Al4C2Ge (R3m, rhombohedral) / DFT-PBE / density 3.303 g/cm³ / mean distance to the nearest neighbour 2.137 Å / lattice constant a 3.227 Å / lattice constant c 34.21 Å / mean distance from the Ge site to its 4 nearest neighbours 2.944 Å
PtGe4Se3Te2 (R3m, rhombohedral) / DFT-PBEsol / density 7.416 g/cm³ / mean distance to the nearest neighbour 2.761 Å / lattice constant a 4.003 Å / lattice constant c 47.33 Å / mean distance from the Pt site to its 3 nearest neighbours 2.658 Å
EuCd2As2 (P-3m1, trigonal) / DFT-PBEsol / density 7.290 g/cm³ / mean distance to the nearest neighbour 2.775 Å / lattice constant a 4.424 Å / lattice constant c 7.077 Å / mean distance from the Eu site to its 6 nearest neighbours 3.059 Å [experiment: a = 4.441, c = 7.325 Å (trigonal, CaAl2Si2-type, single crystal, 300 K, single-crystal X-ray diffraction)]
rock salt barium monosulfide (Fm-3m, cubic) / DFT-PBE / density 4.181 g/cm³ / mean distance to the nearest neighbour 3.228 Å / lattice constant a 6.456 Å / mean distance from the S site to its 6 nearest neighbours 3.228 Å [experiment: density 4.25 g/cm³, a = 6.384 Å]
Sc2Ru2GeSi (Pmn21) / DFT-PBE / density 6.559 g/cm³ / mean distance to the nearest neighbour 2.566 Å / lattice constant a 4.208 Å / lattice constant b 6.677 Å / lattice constant c 7.079 Å / mean distance from the Sc site to its 16 nearest neighbours 3.100 Å
NbPtSe4 (P2/m) / PBE+D3(BJ) / density 7.824 g/cm³ / mean distance to the nearest neighbour 2.554 Å / lattice constant a 5.660 Å / lattice constant b 3.626 Å / lattice constant c 6.245 Å / β of the conventional cell 90.78 °
Fe3Pt2 (P4/mmm), spins alternating (110) planes / DFT-PBEsol / density 14.50 g/cm³ / mean distance to the nearest neighbour 2.559 Å
PtPdNi2 (R3m, rhombohedral) / DFT-PBEsol / density 13.51 g/cm³ / mean distance to the nearest neighbour 2.503 Å / lattice constant a 2.657 Å / lattice constant c 25.26 Å / mean distance from the Pt site to its 12 nearest neighbours 2.686 Å
InAl2Sb3 (I-4m2) / DFT-PBEsol / density 4.769 g/cm³ / mean distance to the nearest neighbour 2.700 Å / lattice constant a 4.446 Å / lattice constant c 18.81 Å / mean distance from the Sb site to its 4 nearest neighbours 2.721 Å
NaTaS3 (R3c) / DFT-PBE / density 4.603 g/cm³ / mean distance to the nearest neighbour 2.414 Å / lattice constant a 6.686 Å / lattice constant c 16.78 Å / mean distance from the Na site to its 6 nearest neighbours 2.913 Å
alpha-molybdic anhydride (Pnma, orthorhombic) / rev-vdW-DF2 / density 4.679 g/cm³ / mean distance to the nearest neighbour 1.770 Å / lattice constant a 14.14 Å / lattice constant b 3.703 Å / lattice constant c 3.902 Å / shortest distance from Mo to another atom 1.684 Å [experiment: density 4.696 g/cm³ (299 K), a = 13.867, b = 3.695, c = 3.957 Å (orthorhombic alpha-MoO3, powder, the setting, XRD Rietveld refinement, on the paper's own axes)]
AuCd2 (Fm-3m, cubic) / DFT-PBEsol / density 10.45 g/cm³ / mean distance to the nearest neighbour 2.792 Å / lattice constant a 6.449 Å / mean distance from the Cd site to its 4 nearest neighbours 2.792 Å
SnSiCrO6 (R3, rhombohedral) / rev-vdW-DF2 / density 5.121 g/cm³ / mean distance to the nearest neighbour 1.841 Å / lattice constant a 5.013 Å / lattice constant c 13.17 Å / mean distance from the Cr site to its 6 nearest neighbours 1.937 Å
CuIn3 (Pm-3m, cubic) / DFT-PBEsol / density 8.065 g/cm³ / mean distance to the nearest neighbour 3.097 Å / lattice constant a 4.380 Å / shortest distance from Cu to another atom 3.097 Å
BiVC2 (P63mc, hexagonal) / PBE+D3(BJ) / density 7.121 g/cm³ / mean distance to the nearest neighbour 2.016 Å / lattice constant a 3.349 Å / mean distance from the Bi site to its 3 nearest neighbours 2.281 Å
AgNbO2S (Ima2, orthorhombic) / DFT-PBEsol / density 5.877 g/cm³ / mean distance to the nearest neighbour 2.070 Å / lattice constant a 7.261 Å / lattice constant b 7.231 Å / lattice constant c 5.701 Å / mean distance from the Ag site to its 2 nearest neighbours 2.377 Å
MnPtPdNi (Pmmm, orthorhombic) / DFT-PBE / density 12.40 g/cm³ / mean distance to the nearest neighbour 2.677 Å / lattice constant a 3.714 Å / lattice constant b 3.856 Å / lattice constant c 3.883 Å / mean distance from the Pt site to its 12 nearest neighbours 2.700 Å
lithium chloride (LiCl) (F-43m, cubic) / DFT-PBEsol / density 1.749 g/cm³ / mean distance to the nearest neighbour 2.356 Å / lattice constant a 5.440 Å / mean distance from the Li site to its 4 nearest neighbours 2.356 Å [experiment: LiCl (Fm-3m): density 2.07 g/cm³ (theoretical density)]
InGaPSb (Pmm2) / DFT-PBE / density 4.980 g/cm³ / mean distance to the nearest neighbour 2.559 Å / lattice constant a 4.253 Å / lattice constant b 4.314 Å / lattice constant c 6.129 Å / mean distance from the P site to its 4 nearest neighbours 2.546 Å
FeNbS4 (P-6m2, hexagonal), collinear AFM, moments changing sign from one (10-10) plane to the next / PBE+D3(BJ) / density 4.466 g/cm³ / mean distance to the nearest neighbour 2.368 Å
KLiO (P63/mmc, hexagonal) / DFT-PBE / density 2.402 g/cm³ / mean distance to the nearest neighbour 2.291 Å / lattice constant a 3.464 Å / lattice constant c 8.255 Å / mean distance from the K site to its 12 nearest neighbours 2.874 Å
Al2Ta3C5 (C2/m) / DFT-r2SCAN / density 10.29 g/cm³ / mean distance to the nearest neighbour 2.169 Å / lattice constant a 9.834 Å / lattice constant b 4.381 Å / lattice constant c 6.953 Å / β of the conventional cell 135.0 °
InCrF4 (P-43m) / DFT-PBEsol / density 3.306 g/cm³ / mean distance to the nearest neighbour 1.937 Å / lattice constant a 4.959 Å / mean distance from the Cr site to its 4 nearest neighbours 1.832 Å
cubic germanium(II) sulfide (Fm-3m, cubic) / DFT-r2SCAN / density 4.465 g/cm³ / mean distance to the nearest neighbour 2.690 Å / lattice constant a 5.380 Å / mean distance from the S site to its 6 nearest neighbours 2.690 Å [experiment: GeS (amorphous): density 3.31 g/cm³]